Calculated properties

compound & symmetry & case & method & mean atomic volume [Å3/atom] & experimental value \\
\hline
K2Br3 & R-3c & at 4 GPa & DFT-PBE & 30.0 & - \\
ZnSe & P4/nmm & - & rev-vdW-DF2 & 22.5 & ZnSe (F-43m): volume 22.76 Å³/atom (diffraction) \\
IrPt & Pm-3m & - & revTPSS & 14.8 & - \\
TaTiSi2 & R-3m, #166 & - & DFT-PBEsol & 16.2 & - \\
PtNiGe2 & Pmn21, #31 & - & PET-OMat-S (machine-learned potential) & 15.5 & - \\
galena (lead sulfide) & Fm-3m, #225 & +1.5% uniaxial strain parallel to [001] & DFT (LDA) & 25.4 & unstrained PbS (Fm-3m): volume 25.98 Å³/atom (200 K, diffraction) \\
CuZn3Sn2 & Pmm2 & - & DFT-PBEsol & 18.6 & - \\
InGa3Al2N6 & P3m1, #156 & - & PET-OMAD-S (machine-learned potential) & 11.7 & - \\
AlBiFe2O6 & R3, #146 & - & PET-OMat-S (machine-learned potential) & 11.4 & - \\
Co2ZnO3 & C2/m, #12 & non-spin-polarized & vdW-DF-cx & 8.8 & - \\
niobium monohydride & I4/mmm, #139 & (001) biaxial strain, ε = +1.5% & DFT-r2SCAN & 10.2 & - \\
elpasolite CLLC & - & pressure: 1.5 GPa & DFT-PBE & 29.8 & - \\
tantalum disilicide & I4/mmm, #139 & - & DFT-PBE & 14.8 & TaSi2 (P6422): volume 14.47 Å³/atom (diffraction) \\
monoclinic hafnium oxide & - & - & PET-OMAD-S (machine-learned potential) & 11.3 & volume 11.53 Å³/atom (diffraction) \\
CdSnO2 & P4mm & - & rev-vdW-DF2 & 17.4 & - \\
ordered Hf0.25Ti0.75O2 & Immm, #71 & - & SevenNet-l3i5+D3(BJ) (machine-learned potential) & 11.0 & - \\
ordered Hf0.25Zr0.75C & C2/m, #12 & (010) biaxial strain, ε = +1.5% & RPBE & 13.4 & - \\
CaPbPt3O8 & R3m & - & PET-OMat-S (machine-learned potential) & 14.4 & - \\
SnSi5 & P21/m, #11 & (001) biaxial strain, ε = -1% & DFT-r2SCAN & 21.9 & - \\
In3As2Sb & Cm, #8 & - & PET-OMAD-S (machine-learned potential) & 30.3 & - \\
Pd2CoNiO4 & P2/m, #10 & -4.5% uniaxial strain parallel to [001] & PET-OMat-S (machine-learned potential) & 10.8 & - \\
ordered CoGe0.5Si0.5 & P21, #4 & -1.5% uniaxial strain parallel to [100] & DFT-r2SCAN & 11.2 & - \\
Cd2HgS2Se & P3m1 & +0.8% biaxial strain in the (0001) plane & Stillinger-Weber (force field) & 26.2 & - \\
magnesium telluride & Fm-3m, #225 & - & PBE+SOC & 26.7 & MgTe (P63mc): volume 32.42 Å³/atom (diffraction) \\